Simulation summary

mBEEF gives hexagonal magnesium diboride (uniaxial [11-20] strain of +3%) a cell volume per atom of 10 A^3/atom. Experiment gives unstrained MgB2 (P6/mmm) a volume of 9.68 Å³/atom (diffraction).

r²SCAN predicts that WHf4 [I4/m, tetragonal] (remark: without LO-TO splitting) has an ω_max(Γ) of 160 cm⁻¹.

vdW-DF-cx predicts that WScF6 [Fm-3m, cubic] has a cell volume per atom of 17 A^3/atom.

PET-OMAD-S (machine-learned potential) gives BaLi2P2 [I4/mmm, tetragonal] a lowest optical-branch frequency at the BZ center (negative for an imaginary mode) of 107.0 cm⁻¹.

r²SCAN predicts that GaAlTe3 [Cc, monoclinic] has a hole effective mass mh* harmonically averaged over directions of 0.682 m_0, a G_Hill of 16.78 GPa, an aggregate Young's modulus Y (VRH) of 41.33 GPa, a highest Γ-point phonon frequency of the simulation cell of 338.2 cm⁻¹, a formation energy referenced to the Imm2 phases of Al2Te3 and Ga2Te3 of 1.741 meV per atom and a Poisson's ratio (Voigt–Reuss–Hill average) of 0.231.

HSE predicts that Cu2CdZrS2Se2 [Fmm2] has a cell volume per atom of 23 A^3/atom.

SG4 predicts that MgZrIrTl [F-43m] has a formation enthalpy of -0.3 eV per atom.

r²SCAN predicts that Cr6O [P-31m, trigonal] has a formation enthalpy of 0.2 eV per atom.